DFT results

Compound; Symmetry; System; Theory; Remark; Result; observed
TiRu2CN2; P-3m1, no. 164; -; DFT-PBEsol; -; bulk elastic modulus 296 GPa; -
Sr2AgAuCu2Si4; C222, no. 21; -; DFT-r2SCAN; -; V/N 18.7 Å^3/atom; -
CaO2; Cmcm, no. 63; ε_biax = -1.5% in the (001) plane; DFT-HSE06; -; "computed minimum direct band gap 5.161 eV; strain-induced change in total energy 3.752 meV/atom; average in-plane stress (σxx + σyy)/2 (tensile > 0) -2.533 GPa"; -
CuCd2GaSe4; I-42m, no. 121; -; DFT-r2SCAN; -; V/N 25.2 Å^3/atom; -
Li3Tl; Fm-3m; at 3 GPa; DFT-PBEsol; without LO-TO splitting; top zone-centre optical mode 387 cm-1; -
CuPN2; I-42d; +0.8% uniaxial strain along [001]; DFT-HSE06; -; computed minimum direct band gap 3.796 eV; -
Li2BaAsP; I4mm; -; DFT-HSE06; doubtful: it includes the strain energy of another functional's geometry; formation energy from the elements -0.96 eV atom⁻¹; -
CoB; Pnma; -1.5% biaxial strain in the (010) plane; DFT-r2SCAN; without LO-TO splitting; top zone-centre optical mode 709 cm-1; -
NaAlSe2S; Cm, no. 8; -; rSCAN; -; V/N 23.7 Å^3/atom; -
Fr6H2BrCl3; Cm, no. 8; ε_biax = -1.5% in the (100) plane; PET-MAD-S 1.6 (machine-learned potential); -; "strain-induced change in total energy 1.126 meV/atom; average in-plane stress (σxx + σyy)/2 (tensile > 0) -0.285 GPa"; -
PtTeF2; P21/m, no. 11; -; r²SCAN+rVV10; -; computed bandgap 1.26 eV; -
AgCu2PS4; Pmn21, no. 31; uniaxial [010] strain of +2.4%, laterally clamped; DFT-PBEsol; doubtful; "average ε∞ 9.412; long-wavelength refractive index n∞ averaged over polarisation directions 3.068"; -
Mg2Pd3Zn; P4/mmm, no. 123; -; r²SCAN+SOC; -; V/N 15.1 Å^3/atom; -
ZrHf2S2Se4; C2, no. 5; -; DFT-PBEsol; doubtful: it includes the strain energy of another functional's geometry; formation energy from the elements -1.46 eV atom⁻¹; -
HfScAu8Zn2; P-1; at 3 GPa; DFT-r2SCAN; -; average DOS within approximately ±0.4 eV of the Fermi level 0.321 states/eV per atom; -
ReAlGe; P4/nmm, no. 129; -; DFT-PBEsol; -; "lowest zone-center optical phonon frequency (negative if imaginary) 124.1 cm-1; mean κ_lat (T = 300 K) 16.59 W/(m·K); κ_lat ⊥ c at room temperature 18.70 W/(m·K); κph ∥ c at room temperature 12.36 W/(m·K); average κL at room temperature (isotopically pure) 17.20 W/(m·K)"; -
Al3InS6; R3, no. 146; in the unit cell of Sc3InS6; DD-PBE0; -; computed minimum direct band gap 1.881 eV; -
SnGe5Si2; Pmm2, no. 25; -; SCAN; doubtful: it includes the strain energy of another functional's geometry; formation energy from the elements 0.06 eV atom⁻¹; -
tetragonal SrC2; I4/mmm; -1.5% biaxial strain in the (001) plane; DFT-PBEsol; -; V/N 17.9 Å^3/atom; unstrained SrC2 (I4/mmm): volume = 19.09 Å³/atom (diffraction)
MgLu3O; Pm-3m, no. 221; ε_biax = +1% in the (111) plane; r²SCAN+D4; -; average DOS within approximately ±0.2 eV of the Fermi level 0.490 states/eV per atom; -
BaSrRu4P4; Cmmm, no. 65; -; HSE12+SOC; -; computed bandgap 0.00 eV; -
ZrNi6Al; P4/mmm; -; DFT-r2SCAN; -; computed bandgap 0.00 eV; -
RhPt2Ga2; P-3m1, no. 164; -; DFT-r2SCAN; without LO-TO splitting; top zone-centre optical mode 229 cm-1; -
CdSn3O4; Amm2, no. 38; -; rVV10; -; V/N 18.3 Å^3/atom; -